Computed values

[r2SCAN] ordered Ta0.75Nb0.25N (space group C2): volume per atom = 10.8 Å3/atom
[SevenNet-l3i5 (machine-learned potential)] RbCd4As3 (space group C2/m): volume per atom = 28.4 Å3/atom; vs measured: RbCd4As3 (R-3m): volume = 26.70 Å³/atom (200 K, diffraction)
[PBEsol+D3] Zn4S3O (space group P-43m): volume per atom = 17.0 Å3/atom
[rigid-ion Morse (force field)] Sn3Si2GeO12 (space group P2): volume per atom = 15.2 Å3/atom
[SevenNet-0 (machine-learned potential)] ordered CdSe0.375S0.125Te0.5 (space group P3m1): volume per atom = 32.6 Å3/atom
[r2SCAN] BaCdPF (space group P4/nmm): volume per atom = 22.5 Å3/atom
[MACE-MPA-0 (machine-learned potential)] ordered Hf0.5Zr0.5Si2 (space group Pmma): volume per atom = 16.4 Å3/atom
[rev-vdW-DF2] beta-MgCl2 (space group P-3m1): volume per atom = 22.1 Å3/atom; vs measured: volume = 22.68 Å³/atom (diffraction)